formula & symmetry & theory & result & expt. \\
\hline
2-MnP4 & P-1 & PBE0 & spin moment per Mn atom 0.00 μB & - \\
FeB-type MnB & Pnma & PBE+D3 & spin moment per Mn atom 1.75 μB & - \\
NaMnF3 & Pnma & r2SCAN+rVV10 & spin moment per Mn atom 4.21 μB & - \\
monoclinic MnBiO3 & C2/c & BLYP & spin moment per Mn atom 3.14 μB & MnBiO3 (monoclinic perovskite, C2): ordered moment 3.2 μB (for Mn, 20 K, neutron powder diffraction) \\
Mn2SiO4 & Pnma & DFT (PBE) & spin moment per Mn atom 4.13 μB & ordered moment 5 μB (orthorhombic, for Mn, 4.2 K) \\
Mn3B4 & Immm & r2SCAN+rVV10 & spin moment per Mn atom 2.44 μB & ordered moment 2.92 μB (for Mn, the larger of two Mn sites' saturated moments, by neutron diffraction) \\
spinel Cr2MnS4 & Fd-3m & SCAN & spin moment per Mn atom 4.09 μB; spin moment per Cr atom 2.61 μB & ordered moment 4.7 μB (for Mn, at 4.2 K, by neutron diffraction), ordered moment 3 μB (powder, for Cr, 4.2 K, neutron diffraction) \\
MnSiO3 clinopyroxene & - & rVV10 & spin moment per Mn atom 4.06 μB & - \\
Mn2BaP2 & I4/mmm & rVV10 & spin moment per Mn atom 1.47 μB & ordered moment 4.2 μB (for Mn, give or take 0.1, at a low temperature) \\
marokite (Mn2CaO4) & - & vdW-DF3-opt2 & spin moment per Mn atom 3.00 μB & ordered moment 3.6 μB (orthorhombic, for Mn, 4.2 K) \\
MnGeAs2 & I-42d & optB86b-vdW & spin moment per Mn atom 3.67 μB & - \\
higher manganese silicide Mn15Si26 & - & optB86b-vdW & spin moment per Mn atom 0.00 μB & - \\
thortveitite-type Mn2P2O7 & - & PBE0 & spin moment per Mn atom 4.27 μB & - \\
Bi2MnTe4 & R-3m & AM05 & spin moment per Mn atom 4.16 μB & ordered moment 4.04 μB (for Mn, 10 K, neutron powder diffraction) \\
PtMn & P4/mmm & optB88-vdW & spin moment per Mn atom 3.67 μB & ordered moment 4.3 μB (for Mn, atomically ordered) \\
MnBaO3 & P6_3mc & hybrid DFT (HSE06) & spin moment per Mn atom 2.55 μB & MnBaO3 (P63/mmc): ordered moment 1.31 μB (for Mn, 1.7 K, neutron powder diffraction) \\